Calculated properties

## Sc4Ni6SiGe [P-3m1], +1.6% uniaxial strain along [11-20]
DFT (PBEsol) results
density of states within about 0.4 eV of the Fermi level: 0.630 states/eV per atom
energy relative to the unstrained cell: 2.539 meV/atom
uniaxial stress, positive in tension: 3.600 GPa

## monoclinic AgCd₂GaSe₄ [Cm]
r2SCANh results
calculated smallest direct gap: 0.627 eV
lab value: AgCd2GaSe4 (Pmn21): band gap 1.7 eV (293 K, optical absorption edge)

## tetragonal CsK₂OCl [P4/mbm]
DFT (PBEsol) results
formation energy: -1.41 eV per atom

## monoclinic C₅H₃BrOS [P2₁/c]
HSE06+D3 results
volume: 14.2 Å³ per atom
lab value: volume 13.64 Å³/atom (100 K, diffraction)

## TiRh [P4/mmm], -2% biaxial strain in the (001) plane
DFT (PBEsol) results
density of states within about 0.2 eV of the Fermi level: 1.170 states/eV per atom
mean Fermi velocity: 3.884 10⁵ m/s
mean in-plane stress, positive in tension: -6.791 GPa

## monoclinic Cs₂Ba₂STe₂ [C2/m]
DFT (PBEsol) results
formation energy: -1.41 eV per atom

## MnSn2 [I4/mcm], spins 120° spiral
DFT (PBEsol) results
net magnetic moment: 0.00 μB per atom

## TiAu2In [P4/mmm]
HSE06 hybrid DFT results
net magnetic moment: 0.25 μB per atom

## tetragonal Ti₅Nb₄Al [P4/mmm], in the unit cell of Ti₅W₄Al
r2SCAN meta-GGA results
density of states within about 0.2 eV of the Fermi level: 1.486 states/eV per atom

## rhombohedral RuPd₂Si₄ [R3̄m]
MACE-MPA-0 (machine-learned potential) results
formation energy: -0.30 eV per atom

## rhombohedral ordered Zn₀.₂₅Cd₀.₇₅Te₀.₂₅Se₀.₇₅ [R3m]
DFT (PBEsol) results
hole mass (harmonic mean over directions): 0.150 m_e
shear modulus (Hill average): 16.95 GPa
Young's modulus (Hill average): 45.84 GPa
elastic constant C11: 78.07 GPa
elastic constant C12: 39.14 GPa

## cubic BaFe₄InO₇ [F4̄3m]
DFT (PBEsol) results
remark: not the ground state
net magnetic moment: 1.31 μB per atom

## triclinic YScTl₂Se₄ [P1̄], P1̄ ordered phase
r2SCAN meta-GGA results
hole mass (harmonic mean over directions): 0.268 m_e
energy relative to the P2/m order: -2.769 meV/atom

## orthorhombic SrNiO₂ [Cmcm]
r2SCAN meta-GGA results
density: 5.525 g/cm³
mean distance to the nearest neighbour: 2.082 Å
lattice constant a: 3.305 Å
lattice constant b: 11.50 Å
lattice constant c: 5.642 Å
mean distance from the Ni site to its 4 nearest neighbours: 1.943 Å
lab value: a = 3.581, b = 16.362, c = 3.915 Å (diffraction, on the paper's own axes)

## orthorhombic Ti₃Ag₃Au [Cmcm], Cmcm site ordering, fraction of unlike pairs = 56%
PBEsol+DMFT results
largest lasting moment of a d shell in the paramagnet: 0.479 μB
largest instantaneous moment of a d shell: 1.718 μB
mass enhancement of the quasiparticles: 1.371

## Mg2Pt9Pd [P4/mmm]
r2SCAN meta-GGA results
density: 17.46 g/cm³
mean distance to the nearest neighbour: 2.770 Å
lattice constant a: 3.922 Å
lattice constant c: 11.81 Å
mean distance from the Pd site to its 12 nearest neighbours: 2.787 Å

## CsHg2GaTe4 [I222]
TM results
formation energy: -0.42 eV per atom

## cubic krypton (Kr) [Fm3̄m], at p = 2 GPa
r2SCAN meta-GGA results
remark: doubtful
hole mass (harmonic mean over directions): 1.475 m_e

## triclinic Cr₃NiP₄ [P1̄]
r2SCAN meta-GGA results
remark: not the ground state; doubtful: it includes the strain energy of another functional's geometry
formation energy: -0.45 eV per atom

## tetragonal TaAu₈ [I4/mmm]
DFT-LDA results
density of states within about 0.2 eV of the Fermi level: 0.400 states/eV per atom

## K2NiF4-type Ca2GeO4 [I4/mmm], +1.5% biaxial strain in the (001) plane
DFT-LDA results
mean electron effective mass: 0.46 electron masses

## rhombohedral Ta₂W₃Mo₂ [R3̄m]
EAM (force field) results
remark: without LO-TO splitting
highest zone-center phonon frequency: 231 cm⁻¹

## orthorhombic CsNiS₂ [Immm]
PBEsol+DMFT results
largest lasting moment of a d shell in the paramagnet: 0.086 μB
largest instantaneous moment of a d shell: 1.136 μB
mass enhancement of the quasiparticles: 1.170

## monoclinic sulfuric anhydride (SO₃) [P2₁/c], +2% strain along the [001] axis, no transverse cell relaxation
HSE06+D3(BJ) results
calculated smallest direct gap: 7.619 eV

## tetragonal Hg₄AgAl₃ [P4/mmm]
DFT (PBEsol) results
volume: 19.4 Å³ per atom

## PdNi3Sn3 [Cm]
r2SCAN meta-GGA results
volume: 16.8 Å³ per atom

## orthorhombic LiCuN [Pmn2₁]
PBEsol+DMFT results
largest lasting moment of a d shell in the paramagnet: 0.013 μB
largest instantaneous moment of a d shell: 0.503 μB
mass enhancement of the quasiparticles: 1.015

## IrIn4 [Im-3m]
PBEsol+SOC results
calculated band gap: 0.00 eV

## monoclinic Pt₁₀NiPd [P2/m]
HSE06 hybrid DFT results
remark: doubtful
volume: 15.1 Å³ per atom

## hexagonal BaAuSn [P6̄m2]
SG4 results
volume: 29.0 Å³ per atom

## scheelite-type rubidium perrhenate, +3% biaxial strain parallel to (100)
evGW@r2SCAN results
calculated smallest direct gap: 8.450 eV

## rhombohedral NiGaGe₂O₆ [R3]
r2SCAN meta-GGA results
net magnetic moment: 0.18 μB per atom